Task: estimate the DFT-r2SCAN result for MgCdHg2Te4 (I-42m) (remark: without LO-TO splitting).
Answer: highest zone-center phonon frequency 242 cm⁻¹

In the lab, unstrained Ti (P63/mmc) shows a volume of 17.66 Å³/atom (diffraction).
Q: What does MEAM (force field) give for hexagonal close-packed Ti (-2.4% axial strain in the [1-100] direction)?
A: The volume is 17 Å³ per atom.

Measurements on Fe3Ga (Fm-3m) find an ordered moment of 2.18 μB (for Fe, 298 K, site D).
Q: What does DFT-PBEsol give for D03 Fe3Ga (Fm-3m) (remark: doubtful)?
A: The density of states within about 0.2 eV of the Fermi level is 0.819 states/eV per atom, the mean Fermi velocity is 2.566 10⁵ m/s, the spin polarisation near the Fermi level is -38.34 % and the largest spin moment on one atom is 2.409 μB.

Q: What does DD-PBE0 give for RbGeSbBr6 (P312)?
A: The calculated band gap is 4.2 eV.

Q: What does optPBE-vdW give for SrGaSi (Pmmm)?
A: The lowest optical phonon at the zone centre (negative if imaginary) is -37.65 cm⁻¹.

Q: What does DFT-PBEsol give for La4Se3SF4 (Fmm2)?
A: The hole mass (harmonic mean over directions) is 0.514 m_e, the shear modulus (Hill average) is 43.12 GPa, the Young's modulus (Hill average) is 111.5 GPa, the highest zone-centre vibration of the computed cell is 348.5 cm⁻¹, the energy of mixing from LaSF and LaSeF in the P-6m2 structure is 4.639 meV/atom and the Poisson's ratio (Hill average) is 0.292.

Task: estimate the DFT-PBEsol result for YTiN2 (R-3m).
Answer: density of states within about 0.2 eV of the Fermi level 0.311 states/eV per atom, mean Fermi velocity 6.061 10⁵ m/s, shear modulus (Hill average) 158.8 GPa, Young's modulus (Hill average) 385.7 GPa, elastic constant C11 407.6 GPa and elastic constant C12 113.1 GPa

Task: estimate the PBEsol+DMFT result for HfNi2Si2 (I4/mmm).
Answer: largest lasting moment of a d shell in the paramagnet 0.063 μB, largest instantaneous moment of a d shell 0.963 μB and mass enhancement of the quasiparticles 1.135

Q: What does DFT-HSE06 give for φ-AgIn2 (I4/mcm) (pressure: 1 GPa)?
A: The density of states within about 0.2 eV of the Fermi level is 0.318 states/eV per atom.

Q: What does WC give for ZrIr2Ga (I4/mmm) (on the lattice of TiIr2Ga)?
A: The density of states within about 0.2 eV of the Fermi level is 0.221 states/eV per atom and the mean Fermi velocity is 8.628 10⁵ m/s.

Q: What does OFR2 give for BaAu2BP (I4mm)?
A: The density of states within about 0.2 eV of the Fermi level is 0.299 states/eV per atom.

Task: estimate the r2SCAN+D3(BJ) result for AgAsSe (P-3m1).
Answer: calculated band gap 0.0 eV